Simulation summary

Ba2Mn(OH)6 (P2_1/c, no. 14) by HSE06 => calculated least direct gap 3.96 eV
Mn2Ta2O7 (C2/m, no. 12) by r2SCAN+U => calculated least direct gap 3.31 eV, calculated band gap with spin-orbit coupling 3.20 eV
Cs2SnSb2S6 (P-3, no. 147) by HSE06 => calculated least direct gap 2.14 eV, calculated band gap with spin-orbit coupling 1.99 eV, calculated least direct gap with spin-orbit coupling 2.14 eV
Ba2MgSeO6 (Fm-3m, no. 225) by HSE06 => calculated least direct gap 2.65 eV, calculated band gap with spin-orbit coupling 2.64 eV
K2CdGeSe4 (I-4, no. 82) by r2SCAN+rVV10 => calculated least direct gap 2.01 eV
LaErS3 (P21/m) by HSE06 (remark: 4f levels left out) => calculated least direct gap 1.48 eV [measured: LaErS3 (Pnma): band gap 1.6 eV (diffuse reflectance)]
Rb2Pb(OH)6 (R-3) by HSE06 => calculated least direct gap 3.79 eV, calculated band gap with spin-orbit coupling 3.79 eV, calculated least direct gap with spin-orbit coupling 3.79 eV
Tl2Cr2TaSe6 (C2/m, no. 12) by HSE06 => calculated least direct gap 0.47 eV
barium selenite (R3c, no. 161) by HSE06 => calculated least direct gap 4.87 eV, calculated band gap with spin-orbit coupling 4.81 eV
cadmium selenite (P2_1/c, no. 14) by HSE06 => calculated least direct gap 5.14 eV, calculated band gap with spin-orbit coupling 5.14 eV
Ba2Sc2O5 (Ima2) by HSE06 => calculated least direct gap 4.21 eV, calculated band gap with spin-orbit coupling 4.21 eV
AgHgBr3 (Cmc2_1, no. 36) by HSE06 => calculated least direct gap 2.01 eV, calculated band gap with spin-orbit coupling 2.00 eV, calculated least direct gap with spin-orbit coupling 2.00 eV
BaS4O13 (C2/c, no. 15) by HSE06 => calculated least direct gap 7.05 eV, calculated band gap with spin-orbit coupling 7.05 eV
Tl2CaNiF6 (Fm-3m) by HSE06 => calculated least direct gap 5.23 eV, calculated band gap with spin-orbit coupling 5.01 eV
rutile-type nickel(II) fluoride by GW (G0W0@r2SCAN) => calculated least direct gap 6.60 eV, calculated band gap with spin-orbit coupling 6.50 eV, quasiparticle weight at valence top 0.73, quasiparticle weight at conduction bottom 0.71 [measured: band gap 9.0 eV]
Sr3AlN3 (P63/m) by HSE06 => calculated least direct gap 1.40 eV, calculated band gap with spin-orbit coupling 1.37 eV
Li2CuNpS4 (P2/m, no. 10) by HSE06 => calculated least direct gap 0.34 eV
ZnCN3H6I3 (P1, no. 1) by HSE06 => calculated least direct gap 3.70 eV, calculated band gap with spin-orbit coupling 3.52 eV, calculated least direct gap with spin-orbit coupling 3.52 eV
C4N2S2BrCl (Pnma, no. 62) by HSE06 => calculated least direct gap 2.46 eV, calculated band gap with spin-orbit coupling 2.36 eV
lead hexafluorozirconate (Cmme, no. 67) by HSE06 => calculated least direct gap 6.57 eV, calculated band gap with spin-orbit coupling 6.00 eV, calculated least direct gap with spin-orbit coupling 6.12 eV
Sr4Nb2O9 (P6_3/m, no. 176) by HSE06 => calculated least direct gap 5.51 eV, calculated band gap with spin-orbit coupling 5.41 eV
La6Al2SiSe14 (P3) by HSE06 => calculated least direct gap 2.67 eV, calculated band gap with spin-orbit coupling 2.28 eV, calculated least direct gap with spin-orbit coupling 2.58 eV
NaMgUBr6 (P-31c) by HSE06 => calculated least direct gap 3.03 eV
NiCr2S4 (C2/m, no. 12) by HSE06 => calculated least direct gap 1.64 eV
Mg3SnTe4 (P2/c) by HSE06 => calculated least direct gap 1.51 eV, calculated band gap with spin-orbit coupling 0.75 eV, calculated least direct gap with spin-orbit coupling 1.45 eV
TlAgTeBr6 (P312, no. 149) by HSE06 => calculated least direct gap 2.55 eV, calculated band gap with spin-orbit coupling 1.97 eV, calculated least direct gap with spin-orbit coupling 2.24 eV
NaLi2Cl3 (I4/mmm, no. 139) by r2SCAN => calculated least direct gap 6.62 eV
bismuth orthoborate (Pna2_1, no. 33) by HSE06 => calculated least direct gap 4.88 eV, calculated band gap with spin-orbit coupling 3.81 eV, calculated least direct gap with spin-orbit coupling 3.85 eV
ZnWO3F2 (Cmcm, no. 63) by HSE06 => calculated least direct gap 5.19 eV, calculated band gap with spin-orbit coupling 5.05 eV, calculated least direct gap with spin-orbit coupling 5.16 eV
C6H12MnN8O4 (P-1, no. 2) by HSE06 => calculated least direct gap 2.20 eV
Li3CrV2Se6 (C2/m) by HSE06 => calculated least direct gap 0.82 eV
RbV(SO4)2 (R-3, no. 148) by HSE06 => calculated least direct gap 3.48 eV